Computed values

wurtzite BeO in P63mc by LAK (remark: without LO-TO splitting) → maximum zone-center phonon frequency (no LO-TO splitting) 897 cm^-1 [observed: highest zone-centre phonon 1097 cm⁻¹ (bromellite, Raman)]
zinc-blende gallium(III) arsenide by HSE06+D3 (remark: without LO-TO splitting) → maximum zone-center phonon frequency (no LO-TO splitting) 280 cm^-1 [observed: highest zone-centre phonon 269 cm⁻¹ (far-infrared ellipsometry)]
cobalt triantimonide skutterudite by AM05 (remark: without LO-TO splitting) → maximum zone-center phonon frequency (no LO-TO splitting) 277 cm^-1 [observed: highest zone-centre phonon 275 cm⁻¹ (skutterudite, infrared-active Fu mode, far-infrared reflection)]
TmPO4 in I41/amd by HSE06+D3 (remark: without LO-TO splitting) → maximum zone-center phonon frequency (no LO-TO splitting) 1101 cm^-1 [observed: highest zone-centre phonon 1065 cm⁻¹ (single crystal, 295 K, polarised Raman scattering)]
Li2GeO3 (lithium metagermanate) in No. 36 by BEEF-vdW (remark: without LO-TO splitting) → maximum zone-center phonon frequency (no LO-TO splitting) 761 cm^-1
rock-salt potassium iodide by rVV10 (remark: without LO-TO splitting) → maximum zone-center phonon frequency (no LO-TO splitting) 110 cm^-1 [observed: KI (Fm-3m): highest zone-centre phonon 101 cm⁻¹ (film, far-infrared transmission)]
parascandolaite (potassium magnesium trifluoride) by revPBE (remark: without LO-TO splitting) → maximum zone-center phonon frequency (no LO-TO splitting) 379 cm^-1 [observed: highest zone-centre phonon 498 cm⁻¹ (cubic perovskite, highest of three infrared-active f1u modes, infrared absorption)]
rock-salt barium monoxide by BEEF-vdW (remark: without LO-TO splitting) → maximum zone-center phonon frequency (no LO-TO splitting) 94 cm^-1 [observed: highest zone-centre phonon 146 cm⁻¹ (infrared TO mode)]